According to DFT-HSE06, Li₃NbO₄ (I-42m, #121) has a volume per atom of 11.4 Å³/atom. Experimentally, Li3NbO4 (C2/m) has a volume of 9.48 Å³/atom (300 K, diffraction). According to r2SCAN+rVV10, LiBiO₃ (Pccn, #56) has a volume per atom of 11.6 Å³/atom. According to DFT-r2SCAN, Zr₆C₅N (C2/m, #12) has a volume per atom of 12.9 Å³/atom. According to DFT-r2SCAN, CsAuSn₁₅Te₁₅ (P1, #1) has a volume per atom of 33.5 Å³/atom. At the r2SCAN+U level, lyonsite-type Li₂Ni₂Mo₃O₁₂ shows a volume per atom of 12.1 Å³/atom. At the DFT-r2SCAN level, BaAg₂SiSe₂S₂ (C2, #5) shows a volume per atom of 24.9 Å³/atom. At the r2SCAN+rVV10 level, CsIr2Si2 (I4/mmm) shows a volume per atom of 23.6 Å³/atom. At the r2SCAN+rVV10 level, AsPS₃ (P2₁/c, #14) shows a volume per atom of 23.1 Å³/atom. According to DFT-r2SCAN, Ni4IrB3 (I4/mcm) has a volume per atom of 9.1 Å³/atom. According to r2SCAN+rVV10, CaYZnSbO₆ (Pc, #7) has a volume per atom of 11.8 Å³/atom. According to DFT-r2SCAN, AcPd2As2 (I4/mmm) has a volume per atom of 20.5 Å³/atom. According to DFT-r2SCAN, KAsF₆ (R-3m, #166) has a volume per atom of 14.0 Å³/atom. In the lab, it shows a volume of 14.11 Å³/atom (diffraction). According to r2SCAN+rVV10, CuCd₂AlTe₄ (I-4, #82) has a volume per atom of 30.5 Å³/atom. According to r2SCAN+rVV10, HgZn₁₅Ga₂Al₂S₁₆Cl₁₂ (P-4, #81) has a volume per atom of 21.8 Å³/atom. At the DFT-HSE06 level, SrGa₂O₄ (P2₁, #4) shows a volume per atom of 14.7 Å³/atom. Experiment gives SrGa2O4 (P21/c) a volume of 14.42 Å³/atom (diffraction). At the DFT-r2SCAN level, MgPt₃ (P6₃/mmc, #194) shows a volume per atom of 15.2 Å³/atom. In the lab, MgPt3 (P4/mmm) shows a volume of 14.00 Å³/atom (diffraction). According to r2SCAN+rVV10, Ba2AgIn7 (P-4m2) has a volume per atom of 28.6 Å³/atom. At the DFT-r2SCAN level, BaLa₁₂Sn₂MoO₂₄ (P-1, #2) shows a volume per atom of 17.5 Å³/atom. At the r2SCAN+rVV10 level, InGeAsO₆ (P312, #149) shows a volume per atom of 10.4 Å³/atom. At the DFT-r2SCAN level, Sc₃Hf₆Ti₃AsTe₂₃ (P3, #143) shows a volume per atom of 30.5 Å³/atom. At the DFT-HSE06 level, BaIrF₆ (R-3, #148) shows a volume per atom of 15.0 Å³/atom. Measurements on BaIrF6 (R-3) find a volume of 14.38 Å³/atom (293 K, diffraction). According to DFT-HSE06, Lu₃GeV₇WO₂₄ (P1, #1) has a volume per atom of 11.7 Å³/atom. According to DFT-r2SCAN, MnP-type MoAs (Pnma, #62) has a volume per atom of 16.3 Å³/atom. According to DFT-r2SCAN, Ta₃O₇Br (Cmcm, #63) has a volume per atom of 15.9 Å³/atom.